At the AM05 level, Fe3CuPtNi7 (space group Pmmm, No. 47) (remark: doubtful: it includes the strain energy of another functional's geometry) shows an energy of formation of -0.07 eV/atom.
According to r2SCAN+rVV10, SnNb2O6 (space group C2/c, No. 15) has a volume of 12.8 Å³/atom. Experimentally, it has a volume of 12.87 Å³/atom (diffraction).
According to PBEsol, Y2S2Te (space group I4/mmm) has a hole mass (harmonic mean over directions) of 0.298 m_e and a median energy of the optical transitions of 3.622 eV.
According to LDA, B6As5Sb (space group Pm, No. 6) (remark: doubtful: it includes the strain energy of another functional's geometry) has an energy of formation of 0.08 eV/atom.
According to HSE06, NiAg2Mn2O6 (space group R3, No. 146) has a calculated band gap of 2.93 eV.
At the rSCAN level, Ti3VAl2N2 (space group P-3m1, No. 164) (P-3m1 ordered phase, 17% dissimilar pairs) (remark: doubtful: it includes the strain energy of another functional's geometry) shows an energy of formation of -1.21 eV/atom.
According to r2SCAN, ScMn5 (space group P6/mmm, No. 191) (lattice fixed to that of ScCo5) has a density of states within about 0.2 eV of the Fermi level of 1.472 states/eV per atom, a spin polarisation near the Fermi level of 55.68 % and a largest spin moment on one atom of 1.115 μB.
At the rVV10 level, TiNb3S4Se4 (space group P3m1, No. 156) shows a bulk modulus of 45 GPa.
According to PBEsol, La2Pd2Al (space group Fdd2) has an energy of formation of -0.77 eV/atom.
According to sX-LDA, ScAgSe2 (space group C2/m, No. 12) has a calculated band gap of 1.94 eV.
According to CAM-B3LYP, famatinite-type In3GaAs4 (+3% [001] uniaxial strain) has a calculated band gap of 2.40 eV. Experiment gives unstrained In0.75Ga0.25As (alloy, F-43m) a band gap of 0.57 eV (12 K, band-to-band photoluminescence peak).
At the PBEsol level, Mn6CN2 (space group P-31m, No. 162) (at 10 GPa) shows a density of states within about 0.2 eV of the Fermi level of 0.922 states/eV per atom, a spin polarisation near the Fermi level of 14.83 %, a largest spin moment on one atom of 1.667 μB, a magnetocrystalline anisotropy (positive for an easy axis) of 0.048 meV/atom, a magnetocrystalline anisotropy per volume (positive for an easy axis) of 0.856 MJ/m³ and an orbital moment of the most magnetic element of 0.009 μB.
At the r2SCAN level, Ag7Al3 (space group C2/m) (+1.5% shear strain between [001] and [010]) shows a mean distance to the nearest neighbour of 2.781 Å, a shortest distance from Al to its first shell of neighbours of 2.768 Å and a longest distance from Al to its first shell of neighbours of 2.982 Å.
At the MACE-MPA-0 (machine-learned potential) level, Mg5Hf3 (space group I4/mmm, No. 139) shows a bulk modulus of 64 GPa.
According to CHGNet 0.3.0 (machine-learned potential), LaIrPd (space group Imma, No. 74) has a volume of 19.8 Å³/atom.
According to PBEsol+DMFT, VWO4 (space group Pmn21, No. 31) has a largest lasting moment of a d shell in the paramagnet of 1.433 μB, a largest instantaneous moment of a d shell of 1.982 μB and a mass enhancement of the quasiparticles of 2.777.
At the HSE06 level, SrAuO2 (space group Cmmm) (remark: doubtful) shows a calculated band gap of 0.47 eV.
According to PBEsol, LaTaO4 (space group Pbca, No. 61) (-1.2% biaxial strain parallel to (001)) has a calculated band gap of 2.60 eV.
At the vdW-DF2 level, TiSiC2 (space group P63mc, No. 186) (+1.5% uniaxial deformation along [11-20], cell otherwise fixed) shows a calculated smallest direct gap of 1.278 eV.
According to LDA, RuI3 (space group P-31m) has a net moment of 0.00 μB/atom.
At the SevenNet-l3i5 (machine-learned potential) level, Mn4FeNi3 (space group Pmmm, No. 47) shows an energy of formation of -0.04 eV/atom.
According to N12, Ba6SnO8 (space group Fm-3m, No. 225) (lattice fixed to that of Sr6SnO8) has a calculated smallest direct gap of 1.683 eV.
At the r2SCAN level, ZrAgSi (space group I4/mmm) shows a volume of 17.8 Å³/atom.
At the PBEsol level, Ba5SrTi4O14 (space group Amm2) (at 4.5 GPa) shows a mean electron mass of 0.59 m_e.
According to WC, PbMnCdF6 (space group P312, No. 149) has a hole mass (harmonic mean over directions) of 3.491 m_e, a largest spin moment on one atom of 4.434 μB, a magnetocrystalline anisotropy (positive for an easy axis) of -0.015 meV/atom, a magnetocrystalline anisotropy per volume (positive for an easy axis) of -0.145 MJ/m³ and an orbital moment of the most magnetic element of 0.004 μB.
According to PBEsol, LaCuAg3Si2 (space group Amm2, No. 38) has an energy of formation of -0.34 eV/atom.
According to PET-MAD-S 1.6+D3(BJ) (machine-learned potential), LuInCl6 (space group C2/m) has a bulk modulus of 15 GPa.
At the PET-OMat-S+D3(BJ) (machine-learned potential) level, 2H-SrNiO3 (-1.5% [1-100] uniaxial strain) shows a volume of 11.8 Å³/atom.
According to SevenNet-0 (machine-learned potential), YAu3B2 (space group P6/mmm, No. 191) has a lowest optical phonon at the zone centre (negative if imaginary) of -38.40 cm⁻¹.
According to r2SCAN, PdNi4Ag (space group F-43m) (on the lattice of PdCu4Ag) has a calculated band gap of 0.00 eV.
At the PBEsol level, AgPb2GaS4 (space group Pmn21, No. 31) shows an energy of formation of -0.44 eV/atom.
At the vdW-DF-cx level, CaLaIrCo (space group Amm2, No. 38) shows an energy of formation of -0.21 eV/atom.